We ran WC on GaTaO4 (Cmmm) and found that its computed minimum direct band gap is 1.981 eV.

When YGaN2 (P-4m2) is calculated with LDA, the computed minimum direct band gap is 1.864 eV.

When RbAlF4 (rubidium tetrafluoroaluminate) (P4/mmm) is calculated with HSE06, the computed minimum direct band gap is 9.715 eV.

When Cs2AcLaSeS3 (Pm) is calculated with mBJ, the computed minimum direct band gap is 3.279 eV.

We ran TPSSh on Al2Se3 (aluminium selenide) (R-3m) and found that its computed minimum direct band gap is 1.887 eV. Experiment gives Al2Se3 (defect wurtzite, P63mc) a band gap of 3.1 eV (300 K).

We ran DSH on BaCa3S4 (Cmmm) and found that its computed minimum direct band gap is 4.022 eV.

When Mg2STe (R3m) (+3% biaxial strain in the (0001) plane) is calculated with HSE06, the computed minimum direct band gap is 2.444 eV.

We ran PBE0 on Zr2TiPt3GeSi2 (Imm2) and found that its computed minimum direct band gap is 2.573 eV.

We ran HSE06 on Cs2AgBr (P4/mmm) (at the lattice parameters of Cs2AgI) and found that its computed minimum direct band gap is 1.913 eV.

We ran HSE06 on Sn2CN4 (Aea2) (uniaxial strain ε = -1.2% along [001]) and found that its computed minimum direct band gap is 3.069 eV.

When SeS2 (C2) is calculated with rVV10, the computed minimum direct band gap is 1.834 eV.

We ran HSE06 on BN (boron nitride) (Fmm2) and found that its computed minimum direct band gap is 5.920 eV. Measurements on BN (hexagonal (h-BN), P63/mmc) find a smallest direct gap of 6.45 eV (film, doped, 300 K, photocurrent excitation spectroscopy).

When Cd3Zn2Se3STe (Cm) is calculated with GLLB-SC, the computed minimum direct band gap is 1.053 eV.

When C4S6 (P21/c) is calculated with evGW0@r²SCAN, the computed minimum direct band gap is 3.110 eV.

When In2GaAlO6 (P-6m2) (at p = 10 GPa) is calculated with PBEsol+D3(BJ), the computed minimum direct band gap is 2.445 eV.

When GeSi5 (I-4m2) (uniaxial strain ε = -3% along [110]) is calculated with HSE06, the computed minimum direct band gap is 1.132 eV.